Calculated properties

When CSi6Sn3 (Imm2, orthorhombic) is calculated with hybrid DFT (HSE06) (remark: doubtful: it includes the strain energy of another functional's geometry), the formation energy is 0.39 eV per atom. We ran WC on ScIr2Al (Fm-3m) (on the lattice of ScIr2Cd) and found that its density of states within about 0.2 eV of the Fermi level is 0.129 states/eV per atom. When Hf2O6PbSr (Imm2, orthorhombic) (-0.75% biaxial strain in the (100) plane) is calculated with DFT (PBEsol), the onset of strong absorption (10 per μm) is 3.873 eV, the reflectance at 589 nm is 17.94 %, the refractive index at 589 nm is 2.470, the extinction coefficient at 589 nm is 0.000, the refractive index at 193 nm is 2.330 and the extinction coefficient at 193 nm is 1.894. We ran DFT (r2SCAN) on Ni2Si2Zr (I4/mmm, tetragonal) and found that its density of states within about 0.2 eV of the Fermi level is 0.542 states/eV per atom. We ran r2SCAN+D3(BJ) on ReS4Se2W2 (Cm, monoclinic) (at 1 GPa) and found that its lattice constant a is 12.55 Å, its lattice constant b is 3.210 Å, its lattice constant c is 9.638 Å, its density is 8.456 g/cm³, its mean distance to the nearest neighbour is 2.418 Å and its shortest distance from S to its first shell of neighbours is 2.374 Å. We ran PBE0-1/3 on As3In7P4 (R3m, rhombohedral) and found that its calculated band gap is 1.88 eV. When C3Cr2V2 (C2/m, monoclinic) (+1.5% biaxial strain in the (001) plane) is calculated with DFT (r2SCAN), the density of states within about 0.2 eV of the Fermi level is 0.666 states/eV per atom, the energy relative to the unstrained cell is 6.737 meV/atom and the mean in-plane stress, positive in tension is 7.299 GPa. We ran hybrid DFT (HSE06) on Ge4SSeTe2 (I-4, tetragonal) and found that its calculated band gap is 0.00 eV. We ran optPBE-vdW on CoH6Rh (R-3, rhombohedral) (remark: doubtful: it includes the strain energy of another functional's geometry) and found that its formation energy is 0.25 eV per atom. When bismuth antimonate (Cmc2_1, orthorhombic) is calculated with rSCAN, the calculated band gap is 2.80 eV. We ran SevenNet-l3i5 (machine-learned potential) on AlCuF6Rb (P312, trigonal) and found that its volume is 16.2 Å³ per atom. When InSbSn (Cm, monoclinic) is calculated with PET-MAD-S 1.6 (machine-learned potential), the shear modulus (Hill average) is 19.44 GPa, the Young's modulus (Hill average) is 50.66 GPa, the Poisson's ratio (Hill average) is 0.303, the longitudinal speed of sound in a polycrystal is 3.132 km/s, the transverse speed of sound in a polycrystal is 1.666 km/s and the elastic Debye temperature is 182.3 K. Experiment gives LiBr (Fm-3m) a volume of 20.81 Å³/atom (diffraction). When wurtzite LiBr (P63mc) is calculated with DFT (LDA), the volume is 23.0 Å³ per atom. We ran DFT (PBEsol) on BiCuIn2 (R3m, rhombohedral) (at 1.5 GPa) and found that its calculated band gap is 0.00 eV. We ran DFT (r2SCAN) on Ba2Ge3H3In3Sr (R3, rhombohedral) and found that its calculated band gap is 0.68 eV. We ran r2SCAN+rVV10 on ZnGaAlS4 (I-4) (+2.4% biaxial strain in the (001) plane) and found that its calculated band gap is 3.31 eV. We ran TM on Cr6N (P-31m, trigonal) (remark: doubtful: it includes the strain energy of another functional's geometry) and found that its formation energy is 0.07 eV per atom. We ran DFT (PBEsol) on CrNi9Rh2 (P4/mmm, tetragonal) and found that its bulk modulus is 237 GPa. When SSn2Te (P4/mmm, tetragonal) is calculated with r2SCAN+rVV10, the volume is 28.3 Å³ per atom. When MgMoO4 (C2/m) is measured, the optical gap is 4.97 eV (the energy at which the edge's Urbach tails converge, from 100 to 500 K, by optical absorption, on a single crystal). We ran r2SCANh on beta-magnesium molybdate and found that its calculated smallest direct gap is 5.140 eV. We ran DFT (PBEsol) on ScIr2Cd (Fm-3m) (remark: without LO-TO splitting) and found that its highest zone-center phonon is 231 cm⁻¹. When LuScH2Br4 (P-6m2) is calculated with DD-r2SCANH, the calculated band gap is 4.52 eV. When MoNbTe4 (Amm2, orthorhombic) (+1.6% uniaxial strain along [100]) is calculated with DFT (LDA), the density of states within about 0.2 eV of the Fermi level is 0.596 states/eV per atom. We ran DFT (PBEsol) on CoNi3 (P-6m2, hexagonal) and found that its volume is 10.4 Å³ per atom. We ran DFT (r2SCAN) on AgBaCuO4Sr (Pmmm, orthorhombic) and found that its volume is 15.0 Å³ per atom. We ran DFT (PBEsol) on Co2Ga2Ir2NiZn (P4mm, tetragonal) and found that its volume is 12.3 Å³ per atom. In experiments on HgS (F-43m), the volume is 25.05 Å³/atom (diffraction). We ran Stillinger-Weber (force field) on mercury sulfide (P3m1, trigonal) and found that its volume is 25.1 Å³ per atom. We ran DFT (PBEsol) on Ir2Ni2Cu2AlGa5 (I4mm) (at 8 GPa) and found that its volume is 12.4 Å³ per atom. When unstrained AuV3 (Pm-3m) is measured, the volume is 15.57 Å³/atom (diffraction). We ran DFT (PBEsol) on A15 AuV3 (Pm-3n, cubic) (+0.5% uniaxial strain along [001]) and found that its volume is 13.9 Å³ per atom. We ran DFT (PBEsol) on Fe3Ni4Pt (C2/m, monoclinic) and found that its longitudinal speed of sound in a polycrystal is 5.671 km/s, its transverse speed of sound in a polycrystal is 2.991 km/s and its elastic Debye temperature is 442.4 K. Experiment gives Bi2O3 (cubic) a refractive index of 2.42 (at 589 nm). We ran hybrid DFT (HSE06) on Bi2O3 (P-421c) and found that its onset of strong absorption (10 per μm) is 3.756 eV, its reflectance at 589 nm is 17.65 %, its refractive index at 589 nm is 2.449, its extinction coefficient at 589 nm is 0.000, its refractive index at 193 nm is 2.324 and its extinction coefficient at 193 nm is 1.493. When GeLa2N2Rh2Si (Imma, orthorhombic) (at 5 GPa) is calculated with DFT (PBEsol), the volume is 16.0 Å³ per atom.